DFT results

[Buckingham (force field)] anatase (titanium(IV) oxide), (110) face, 6.7 Å thick layer: surface energy = 2.22 J/m2; vs measured: TiO2 (anatase, I41/amd): mean surface energy 0.74 J/m² (anhydrous surface)
[GGA-PBE] Ti6C5N in P-3m1, Hf substituting for Ti (site 3 of 3), 16.7% Hf: density of states within about 0.4 eV of the Fermi level = 0.212 states/eV per atom
[GGA-PBEsol] Al2InGa3AsN5 in P3: density = 5.513 g/cm³, mean distance to the nearest neighbour = 1.990 Å, lattice constant a = 5.776 Å, lattice constant c = 5.451 Å, mean distance from As to its 4 nearest neighbours = 2.369 Å, mean distance from N to its 4 nearest neighbours = 1.996 Å
[revPBE] Pd2CoCuIn8 in P422: bulk modulus = 64 GPa
[GGA-PBE] L12 LaPd3 in Pm-3m, (111) surface, 7.2 Å film: density of states within about 0.2 eV of the Fermi level = 0.466 states/eV per atom
[PET-MAD-S 1.6 (machine-learned potential)] SnGe2N4 in Pm: shear modulus (Hill average) = 58.39 GPa, Young's modulus (Hill average) = 151.6 GPa, Poisson's ratio (Hill average) = 0.298, Vickers hardness (empirical estimate) = 8.818 GPa, longitudinal speed of sound in a polycrystal = 6.041 km/s, transverse speed of sound in a polycrystal = 3.242 km/s
[PET-OMat-S (machine-learned potential)] CdHgSSe in P3m1: volume = 28.4 Å³/atom
[MACE-MPA-0 (machine-learned potential)] KNaTe in Pnma, (001) face, 4.6 Å thick layer: surface energy = 0.24 J/m2
[GGA-PBE] Sb4AsTe4Br, neutral V_Te (site 1 of 4) in a sheet, 20 atoms per supercell, pure elements as reference (remark: doubtful: it includes the strain energy of another functional's geometry): formation energy = 0.97 eV
[GGA-PBEsol] Hf4Al2CN in P-3m1, (11-20) face, 8.0 Å thick layer: mean distance to the nearest neighbour = 2.307 Å, distance between the film's outermost nuclei = 6.395 Å, shortest distance between two atoms = 2.077 Å
[r²SCAN] NbMoS4 in Cm (remark: doubtful: it includes the strain energy of another functional's geometry): formation energy = -1.08 eV/atom
[GGA-PBE] TiTaAl4 in Amm2: lattice constant a = 4.002 Å, lattice constant b = 3.930 Å, lattice constant c = 12.25 Å
[GGA-PBEsol] InGa3As4 in Cm, (010) face, 4.1 Å thick layer: ionization energy = 5.49 eV
[HSE06@PBE] β-trisilicon tetranitride, (0001) face, 4.4 Å thick layer: electron affinity = 4.21 eV; vs measured: Si3N4 (amorphous): electron affinity 2.1 eV
[GGA-PBEsol] NbO (niobium(II) oxide) in Pm-3m, neutral H_i, 24-atom cell, O-rich growth conditions: formation energy = -0.52 eV
[optB88-vdW] Pt3Hg in Pm-3m, (111) face, 4.6 Å thick layer: density of states within about 0.2 eV of the Fermi level = 1.345 states/eV per atom
[PBE+D3(BJ)] Bi4Se5S in Pm: bulk modulus = 38 GPa
[HSE] CrGaS2Br2 in Pmm2, sheet, 2 layers: net magnetic moment = 0.50 μB/atom
[WC] Sr2TiSnO6 in I4/m, (100) face, 5.7 Å thick layer: ionization energy = 5.20 eV
[GGA-PBEsol] orthorhombic caesium lead bromide, (010) face, 9.1 Å thick layer: ionization energy = 5.91 eV; vs measured: CsPbBr3 (Pnma): ionisation energy 5.8 eV (film)
[GGA-PBE] Ti2C (dititanium carbide) in C2/m, B_C, substitution level 1/12: substitution energy = 1.17 eV
[revPBE] ferroelectric orthorhombic hafnium(IV) oxide, (010) face, 10.0 Å thick layer (remark: doubtful: it includes the strain energy of another functional's geometry): surface energy = 1.87 J/m2
[r²SCAN] TiGeSi in C2/c, (100) face, 8.5 Å thick layer: surface energy = 1.63 J/m2
[HSE] alpha-cristobalite silicon(IV) oxide, (100) face, 7.6 Å thick layer: electron affinity = 2.02 eV; vs measured: SiO2 (amorphous): electron affinity 0.9 eV (300 K, approximate)
[GGA-PBEsol] Hf4SnGeSi2O16 in P-4m2: energy of mixing from Hf2SnSiO8 and Hf2GeSiO8 in the I-4m2 structure = 2.742 meV/atom
[GGA-PBE] NiRu in R-3m, (11-20) face, 7.9 Å thick layer: work function = 4.53 eV
[GGA-PBE] Ba2AgAuBi2 in P-6m2, (11-20) face, 5.0 Å thick layer: surface energy = 0.49 J/m2
[PBE+D3(BJ)] Mo4S4SeTe3 in P3m1: density of states within about 0.4 eV of the Fermi level = 0.083 states/eV per atom
[GGA-PBE] Mn2GaAl in Pmmm: density of states at the Fermi level = 0.508 states/eV per atom, spin polarisation near the Fermi level = -35.12 %, shear modulus (Hill average) = 76.38 GPa, Young's modulus (Hill average) = 191.9 GPa, largest spin moment on one atom = 2.436 μB
[PBE+D3(BJ)] PbSnI4 in R-3m: elastic constant C13 = 8.72 GPa, elastic constant C33 = 19.19 GPa, elastic constant C44 = 6.25 GPa
[GGA-PBE] Ta2VSi3C6 in P3m1, N_C (next to 3 Si and 1 V), doped with 4.17% nitrogen: lattice constant a = 3.188 Å, lattice constant c = 16.24 Å, mean distance from the doped site to its 4 nearest neighbours = 1.965 Å, change in volume per atom = -0.267 %
[GGA-PBEsol] Nb3B2 in P4/mbm: lattice constant a = 6.164 Å, lattice constant c = 3.267 Å, density = 8.037 g/cm³, mean distance to the nearest neighbour = 2.216 Å, shortest distance between two atoms = 1.845 Å; vs measured: a = 6.185, c = 3.281 Å (U3Si2 type), density 7.95 g/cm³ (tetragonal, theoretical density)